Crystal  Space group  Case  observed  Theory  Calculated bandgap [eV]
barium triselenide  P-42_1m  -1.5% axial strain in the [100] direction  unstrained BaSe3 (P-421m): band gap 1.6 eV (powder, optical absorption edge)  HSE06 hybrid DFT  1.71